DFT results

CdZnW2O8 in P2, monoclinic, uniaxial [010] strain of -1.5% by LDA => lattice parameter along the a axis 4.814 Å, unit-cell edge length b 5.682 Å, lattice parameter c 4.987 Å, density 8.200 g/cc, nearest-neighbor distance averaged over all atoms 1.886 Å, shortest Zn–neighbor distance in the first coordination shell 2.034 Å
AlB5N4P2 in Amm2, orthorhombic by PBE+D3(BJ) => heat of formation -0.38 eV per atom
Hg2Zn5S6Te in R3m, +1% biaxial strain in the (0001) plane by SevenNet-l3i5 (machine-learned potential) => E_strained − E_unstrained 1.375 meV atom⁻¹, average in-plane normal stress (+ tensile, − compressive) 0.932 GPa
FeCo2Pd5 in Pm, monoclinic by PBE => magnetic moment per atom 1.03 μB/atom
GaAlN2 in P3m1, trigonal by HSE06@PBE => calculated lowest direct bandgap 3.925 eV
CaMg2Sb2 in P-3m1, +1.2% biaxial strain in the (10-10) plane by PBE0@PBE => calculated band gap 1.92 eV
HfSSe in P3m1, trigonal, biaxial ε∥ = +3%, (0001) plane by PBE+D3(BJ) => lattice parameter along the a axis 3.770 Å, lattice parameter c 5.835 Å, density 6.695 g/cc, nearest-neighbor distance averaged over all atoms 2.606 Å, shortest Hf–neighbor distance in the first coordination shell 2.562 Å, longest Hf–X distance (X = first-shell neighbor) 2.695 Å
perovskite-type Mn4C in Pm-3m, cubic, constrained to the Mn4N lattice by r²SCAN => DOS within ~0.2 eV of EF 1.069 states/eV per atom, spin polarisation in the vicinity of the Fermi level -24.89 %, maximum site-projected spin moment 4.008 μ_B
Sn3ZnO4 in R3m, rhombohedral, P = 2 GPa by LDA => electron band mass 0.66 m₀
TaNbMn2Ru4 in R-3m, rhombohedral by PBE => magnetic moment per atom 1.02 μB/atom
PbSi2N4 in I-42d, tetragonal by PBE => density 6.279 g/cc, nearest-neighbor distance averaged over all atoms 1.817 Å, lattice parameter along the a axis 6.921 Å, lattice parameter c 7.054 Å, Pb-site bond length averaged over the 4 nearest neighbours 2.151 Å
zinc-blende GaBi by PET-OMAD-S (machine-learned potential) => bulk modulus 39 GPa
Ba2Hf2N3F3 in P-4m2, tetragonal by PET-MAD-S 1.6+D3(BJ) (machine-learned potential) => minimum optical phonon frequency ω_min at the Γ point (imaginary modes negative) 79.51 cm^-1
In3Al2GaSe6, freestanding sheet, both in-plane lattice constants changed by +2.25% by WC (remark: doubtful) => electron affinity χ 4.58 eV
SrTe2 in I4/mcm by PBEsol => atomic volume 33.5 A^3/atom
SiGe7 in P-43m, cubic by LDA => calculated lowest direct bandgap 0.574 eV
Al2PAs in R3m, rhombohedral by SevenNet-l3i5 (machine-learned potential) => bulk modulus 77 GPa
wurtzite SiGe in P63mc by LDA => elastic constant C33 205.1 GPa, elastic constant C44 49.24 GPa, Poisson's ratio (Hill) 0.209, estimated Vickers hardness (empirical correlation) 9.386 GPa, polycrystalline longitudinal elastic wave velocity vl 6.445 km/s, vt (polycrystal) 3.910 km/s
TaMoS2Se2 in P3m1, trigonal by PBE+D3(BJ) => atomic volume 19.3 A^3/atom
YSc2AlN4 in Cm, monoclinic, biaxial ε∥ = +1.5%, (100) plane by r²SCAN+rVV10 => calculated lowest direct bandgap 1.739 eV
tetragonal LaVO4 by r²SCAN (remark: doubtful) => reciprocal of the direction-averaged inverse hole effective mass 1.566 m₀
La5ScO9 in R3, rhombohedral by SevenNet-l3i5+D3(BJ) (machine-learned potential) => bulk modulus 88 GPa
BaMn2As2 in I4/mmm, spins alternating (100) planes by PBE => DOS within ~0.4 eV of EF 0.347 states/eV per atom, maximum site-projected spin moment 3.477 μ_B, energy relative to the FM-initialized state -239.8 meV per Mn atom; vs experimental value: BaMn2As2 (tetragonal ThCr2Si2-type, I4/mmm): ordered moment 3.88 μB (for Mn, 10 K, neutron powder diffraction)
YNi2Ga2C in I4/mmm, tetragonal by PBEsol (remark: doubtful: it includes the strain energy of another functional's geometry) => heat of formation -0.21 eV per atom
SnSSe, freestanding sheet by r²SCAN (remark: doubtful) => electron affinity χ 5.84 eV
Sc2InGaO6 in R3 by SevenNet-0 (machine-learned potential) => atomic volume 11.8 A^3/atom
TaGe in P63/mmc, hexagonal by PBEsol => atomic volume 21.5 A^3/atom
Hf3ZrS8 in C2/m, monoclinic, uniaxial [001] strain of +0.8% by PBE => calculated lowest direct bandgap 0.793 eV
NaCl-type TiS by SevenNet-0 (machine-learned potential) => atomic volume 15.4 A^3/atom; vs experimental value: TiS (R-3m): volume 14.86 Å³/atom (diffraction)
LiTi8O13 in R-3, rhombohedral by GFN1-xTB (tight binding) => calculated band gap 0.00 eV
CsGeClI2 in Pmmm, orthorhombic by PET-OMAD-S (machine-learned potential) => atomic volume 36.0 A^3/atom
Sn3GeSi2N8 in Pm, monoclinic, uniaxial [001] strain of -2% by HSE06@PBE => calculated band gap 2.38 eV